Computed values

Q: What does PET-MAD-S 1.6 (machine-learned potential) give for GeSi (space group Pmma) (-0.8% uniaxial strain along [001])?
A: The atomic volume is 21.3 A^3/atom.

Measurements on TiO2 (P42/mnm) find a volume of 10.39 Å³/atom (diffraction).
Task: estimate the PET-OMAD-S (machine-learned potential) result for titanium dioxide (space group Fd-3m).
Answer: atomic volume 24.1 A^3/atom

Experiment gives unstrained GaPO4 (P3121) a volume of 12.74 Å³/atom (293 K, diffraction).
Task: estimate the CHGNet 0.3.0 (machine-learned potential) result for alpha-gallium phosphate (space group P3<sub>1</sub>21) (+2% biaxial strain in the (0001) plane).
Answer: atomic volume 14.3 A^3/atom

Q: What does PET-OMat-S (machine-learned potential) give for IrCo<sub>3</sub> intermetallic (space group Pm-3m)?
A: The atomic volume is 11.8 A^3/atom.

In experiments on InS (Pnnm), the volume is 23.29 Å³/atom (diffraction).
Task: estimate the SevenNet-l3i5 (machine-learned potential) result for indium monosulfide (space group Fm-3m).
Answer: atomic volume 22.5 A^3/atom

Task: estimate the Stillinger-Weber (force field) result for cadmium zinc selenide (Cd<sub>3</sub>ZnSe<sub>4</sub>) (space group P3m1) (+3% uniaxial strain along [11-20]).
Answer: atomic volume 26.7 A^3/atom

Task: estimate the GGA-PBEsol result for aluminum silver oxide (AlAgO<sub>3</sub>) (space group Pm-3m).
Answer: atomic volume 12.1 A^3/atom

Q: What does PET-OMat-S (machine-learned potential) give for Ru<sub>2</sub>CoRh intermetallic (space group Pmm2) (remark: not the ground state)?
A: The atomic volume is 13.1 A^3/atom.

Q: What does r2SCAN+rVV10 give for orthorhombic ordered InSe0.125S0.125Te0.75 (space group Cmm2) (pressurized to 1.5 GPa)?
A: The atomic volume is 29.4 A^3/atom.

Q: What does PET-OMAD-S (machine-learned potential) give for zirconium vanadium nitride (ZrVN<sub>2</sub>) (space group R-3m)?
A: The atomic volume is 10.1 A^3/atom.

Task: estimate the MACE-MPA-0 (machine-learned potential) result for Fe<sub>5</sub>CoPtNi intermetallic (space group P4/mmm) (+1.6% uniaxial strain along [010]).
Answer: atomic volume 12.4 A^3/atom

Q: What does PET-OMat-S+D3(BJ) (machine-learned potential) give for Cs4MnAs2Cl12 (space group R-3m) (+0.75% uniaxial strain along [1-100])?
A: The atomic volume is 29.5 A^3/atom.

Task: estimate the GGA-PBE result for iron lead tantalum oxide (FePb<sub>2</sub>TaO<sub>6</sub>) (space group Fm-3m) (-3% uniaxial strain along [001]) (remark: not the ground state).
Answer: atomic volume 13.1 A^3/atom

In experiments on unstrained SrTiO3 (Pm-3m), the volume is 11.85 Å³/atom (diffraction).
Task: estimate the r2SCAN+D3(BJ) result for strontium titanate (space group P6<sub>3</sub>/mmc) (+1.2% biaxial strain in the (0001) plane).
Answer: atomic volume 12.4 A^3/atom

Task: estimate the GGA-PBEsol result for Bi<sub>2</sub>GeS<sub>2</sub>Te<sub>2</sub> (space group Cm) (at 4 GPa).
Answer: atomic volume 26.6 A^3/atom

Q: What does MACE-MPA-0 (machine-learned potential) give for Y<sub>2</sub>Zr<sub>3</sub>Al<sub>3</sub> intermetallic (space group Amm2) (+1% biaxial strain in the (010) plane) (remark: doubtful: it relaxed to a cell whose proportions differ from the given one's by over 8%)?
A: The atomic volume is 22.3 A^3/atom.

Task: estimate the MACE-MPA-0 (machine-learned potential) result for PSnTe<sub>3</sub> (space group P2<sub>1</sub>/c).
Answer: atomic volume 32.7 A^3/atom

Q: What does PET-MAD-S 1.6 (machine-learned potential) give for tantalum niobium phosphide (TaNb<sub>2</sub>P<sub>3</sub>) (space group Immm)?
A: The atomic volume is 16.5 A^3/atom.

Q: What does DFT-LDA give for SnBi2Te4 (space group I-4m2) (at 4 GPa)?
A: The atomic volume is 31.2 A^3/atom.

Task: estimate the PET-MAD-S 1.6 (machine-learned potential) result for Hf4Si3Ge (space group P2/m).
Answer: atomic volume 17.8 A^3/atom

Q: What does GGA-PBEsol give for GeO<sub>8</sub>Si<sub>3</sub> (space group P2/m) (+3% biaxial strain in the (001) plane)?
A: The atomic volume is 8.5 A^3/atom.

Task: estimate the SevenNet-l3i5 (machine-learned potential) result for AlAs<sub>4</sub>In<sub>5</sub>N<sub>2</sub> (space group Pmm2).
Answer: atomic volume 22.4 A^3/atom

Task: estimate the GGA-PBE result for CdZnTe2 (space group P3m1).
Answer: atomic volume 32.6 A^3/atom

Q: What does GGA-PBE give for calcium lanthanum titanium oxide (CaLaTi<sub>2</sub>O<sub>6</sub>) (space group Fm-3m)?
A: The atomic volume is 12.1 A^3/atom.

Task: estimate the r2SCAN meta-GGA result for indium gallium aluminum antimonide (In<sub>2</sub>Ga<sub>3</sub>AlSb<sub>6</sub>) (space group P3m1) (-0.5% biaxial strain in the (0001) plane).
Answer: atomic volume 30.8 A^3/atom

Task: estimate the r2SCAN meta-GGA result for C<sub>2</sub>N<sub>2</sub>Nb<sub>3</sub>Ta (space group I4/mmm) (-1% biaxial strain in the (001) plane).
Answer: atomic volume 10.8 A^3/atom

Task: estimate the GGA-PBEsol result for barium aluminum zirconium oxide (BaAl<sub>2</sub>ZrO<sub>6</sub>) (space group R32).
Answer: atomic volume 10.8 A^3/atom

Q: What does PET-MAD-S 1.6 (machine-learned potential) give for lithium copper arsenide (Li<sub>2</sub>CuAs) (space group Fm-3m)?
A: The atomic volume is 13.3 A^3/atom.

Q: What does PET-OMAD-S (machine-learned potential) give for FH<sub>6</sub>NaO<sub>6</sub>Te (space group R3) (-0.8% uniaxial strain along [0001])?
A: The atomic volume is 9.4 A^3/atom.

Task: estimate the PBE+D3(BJ) result for TiSn3Se8 (space group P2/m) (+0.75% biaxial strain in the (100) plane).
Answer: atomic volume 24.5 A^3/atom

Task: estimate the r2SCAN meta-GGA result for molybdenum tungsten oxide (MoWO<sub>5</sub>) (space group I4mm).
Answer: atomic volume 17.7 A^3/atom

Experiment gives unstrained MnBi2Te4 (R-3m) a volume of 31.69 Å³/atom (diffraction).
Q: What does PBE+D3(BJ) give for manganese bismuth telluride (MnBi<sub>2</sub>Te<sub>4</sub>) (space group R-3m) (+1.5% uniaxial strain along [11-20]) (remark: not the ground state)?
A: The atomic volume is 30.7 A^3/atom.